1. LaEuP2O8 (space group I-4m2): GGA-PBEsol calculated bandgap 0.00 eV
2. 2H-WS<sub>2</sub>, biaxial ε<sub>∥</sub> = +1.5%, (0001) plane: r2SCAN+rVV10 (remark: without LO-TO splitting) highest optical phonon frequency at Γ 435 1/cm [experiment: unstrained WS2 (P63/mmc): highest zone-centre phonon = 438.3 cm⁻¹ (powder, 300 K, infrared reflectance)]
3. In<sub>4</sub>Al<sub>2</sub>P<sub>3</sub>Sb<sub>3</sub> (space group Cm), uniaxially strained by +2.4% along [100]: GGA-PBE cell volume per atom 29.2 Å^3/atom
4. GaSe, sheet: MACE-MPA-0+D3(BJ) (machine-learned potential) lowest zone-center optical phonon frequency (negative if imaginary) 57.71 1/cm
5. CdTiO<sub>3</sub> (space group R3c): r²SCAN (remark: doubtful: it includes the strain energy of another functional's geometry) E − E(Imma) -7.40 meV per atom
6. Al4HfZrC5 (space group R3m), +1% biaxial strain in the (0001) plane: SevenNet-0 (machine-learned potential) total energy per atom referenced to zero strain 3.181 meV per atom, mean biaxial stress (tension positive) 4.137 GPa
7. Cs<sub>2</sub>Na<sub>2</sub>OBr<sub>2</sub> (space group I4/mmm): MACE-MPA-0 (machine-learned potential) (remark: doubtful: it includes the strain energy of another functional's geometry) E<sub>form</sub> -1.41 eV atom⁻¹
8. C40 CrSi2 (space group P6222), +1% uniaxial strain along [0001]: SevenNet-0 (machine-learned potential) (remark: without LO-TO splitting) highest optical phonon frequency at Γ 347 1/cm [experiment: unstrained CrSi2 (P6422): highest zone-centre phonon = 456 cm⁻¹ (single crystal, 295 K, circularly polarised Raman)]
9. ordered Cs<sub>0.5</sub>Rb<sub>0.5</sub>GeI<sub>3</sub> (space group P4/mmm): GGA-PBE (remark: doubtful: it includes the strain energy of another functional's geometry) E<sub>form</sub> -0.90 eV atom⁻¹
10. B3 AlP, uniaxially strained by +0.8% along [110]: PBEsol+D3 calculated bandgap 1.36 eV [experiment: unstrained AlP (F-43m): band gap = 2.45 eV (300 K, indirect absorption edge)]
11. Hg<sub>6</sub>ZnSeTe<sub>6</sub> (space group R3m): Stillinger-Weber (force field) (remark: without LO-TO splitting) highest optical phonon frequency at Γ 277 1/cm
12. SrTe<sub>2</sub> (space group Pa-3): GGA-PBE cell volume per atom 41.8 Å^3/atom
13. BaCu2As2 (space group I4/mmm), at 20 GPa: GGA-PBEsol average DOS within approximately ±0.2 eV of the Fermi level 0.260 states/eV per atom
14. AgSn (space group R-3m): GGA-PBEsol E<sub>form</sub> 0.02 eV atom⁻¹
15. PbSnS2 (space group R-3m): GGA-PBEsol cell volume per atom 24.6 Å^3/atom
16. ordered W<sub>0.25</sub>Mo<sub>0.75</sub>S<sub>1.25</sub>Se<sub>0.75</sub> (space group Cm): PBE+D3(BJ) cell volume per atom 18.2 Å^3/atom